At the DFT (r2SCAN) level, BeScAlTiO6 (space group Pna21) shows a density of 3.86 g/cm³ and a cohesive energy (E_coh) of 6.70 eV atom⁻¹.
At the hybrid DFT (HSE06) level, magnesium silver antimonide (MgAgSb) (space group I-4c2) (temperature: 300) (remark: k-mesh untested) shows a maximum directional lattice thermal conductivity κ_lat at T = 300 K (BTE with HSE06 force constants) of 0.53 W m-1 K-1, a Tr(κL)/3 of the isotope-pure crystal at 300 K from the phonon Boltzmann equation with HSE06 of 0.53 W m-1 K-1, a κL along a at 300 K (HSE06, BTE) of 0.53 W m-1 K-1, a lattice contribution to the thermal conductivity along b at 300 K (Boltzmann transport, HSE06 hybrid functional) of 0.53 W m-1 K-1 and a HSE06 κph(300 K) along the crystallographic c axis from the Peierls–Boltzmann equation of 0.53 W m-1 K-1. Measurements on MgAgSb (I-4c2) find a thermal conductivity of 0.85 W/(m K) (300 K, less the electrons' part, fit to measured lattice thermal conductivity).
According to DFT (r2SCAN), NbMgB4 (space group Pmmm) has a density of 4.82 g/cm³, an energy above the lowest-energy combination of other phases of 5 meV per atom, a cohesive energy (E_coh) of 6.01 eV atom⁻¹ and a Fermi-level density of states of 0.17 per eV per atom.
According to PBEsol, with HSE06's band energies, BiLa3S6 (space group R-3) has an acoustic scattering fraction of the p-type resistivity ρac/ρ (nearest 5%) of 0.00 %, a hole transport relaxation time τh of 6 fs, a hole mobility parallel to the c axis of a uniaxial crystal of 10 cm2/V·s, a full-matrix-element hole mobility along the axis where it is largest of 10 cm2/V·s, a magnitude of the Seebeck coefficient at a hole concentration of 10¹⁸ cm⁻³ in that model of 570 μV/K and a HSE06 valence-band density-of-states mass of 2.66 m0.